According to the RPA on formation and cohesion (on r2SCAN's orbitals), MgCu2-type SrAl2 (Fd-3m) has a RPA cohesive energy of 2.96 eV per atom and a RPA formation energy of -0.304 eV per atom.
According to the RPA on formation and cohesion (on r2SCAN's orbitals), Sr2CoO4 (I4/mmm) has a RPA cohesive energy of 4.68 eV per atom.
According to the RPA on formation and cohesion (on r2SCAN's orbitals), As1 Be1 Li1 (P4/nmm, no. 129) has a RPA cohesive energy of 3.07 eV per atom and a RPA formation energy of -0.585 eV per atom.
At the the RPA on formation and cohesion (on r2SCAN's orbitals) level, Bi4SnTe7 (P-3m1) shows a RPA cohesive energy of 2.66 eV per atom.
At the the RPA on formation and cohesion (on r2SCAN's orbitals) level, high-temperature clinoenstatite (magnesium metasilicate) shows a RPA cohesive energy of 5.77 eV per atom and a RPA formation energy of -3.13 eV per atom. In experiments on MgSiO3 (enstatite, Pbca), the formation enthalpy is -1547.8 kJ/mol (298 K).
At the the RPA on formation and cohesion (on r2SCAN's orbitals) level, Ti2SnN (P63/mmc) shows a RPA cohesive energy of 5.42 eV per atom.
According to the RPA on formation and cohesion (on r2SCAN's orbitals), As2S5 (Fdd2) has a RPA cohesive energy of 2.83 eV per atom.
At the the RPA on formation and cohesion (on r2SCAN's orbitals) level, alpha-arsenic selenide shows a RPA cohesive energy of 2.70 eV per atom and a RPA formation energy of -0.15 eV per atom. In the lab, it shows a formation enthalpy of -86.11 kJ/mol (powder, 298.15 K, fluorine combustion calorimetry). In the lab, As2Se3 (phase not stated) shows a cohesive energy of 2.93 eV per atom (heats of formation).
At the the RPA on formation and cohesion (on r2SCAN's orbitals) level, Pd7Ga (Fm-3m) shows a RPA cohesive energy of 3.75 eV per atom and a RPA formation energy of -0.283 eV per atom.
At the the RPA on formation and cohesion (on r2SCAN's orbitals) level, Ga2 Y1 (P6/mmm, no. 191) shows a RPA cohesive energy of 3.98 eV per atom and a RPA formation energy of -0.743 eV per atom. Measurements on Ga2 Y1 (P6/mmm) find a formation enthalpy of -204 kJ/mol (give or take 0.024, by direct synthesis calorimetry).
According to the RPA on formation and cohesion (on r2SCAN's orbitals), PbS (Pm-3m) has a RPA cohesive energy of 3.28 eV per atom and a RPA formation energy of -0.41 eV per atom. In the lab, PbS (Fm-3m) shows a cohesive energy of 574.2 kJ/mol (standard enthalpy of atomisation at 298 K) and a formation enthalpy of -100.4 kJ/mol (298 K).
At the the RPA on formation and cohesion (on r2SCAN's orbitals) level, hexagonal nickel(II) telluride shows a RPA cohesive energy of 3.42 eV per atom and a RPA formation energy of -0.185 eV per atom. In the lab, it shows a cohesive energy of 660 kJ/mol (heats of formation) and a formation enthalpy of -37.6 kJ/mol (NiAs type, 298 K).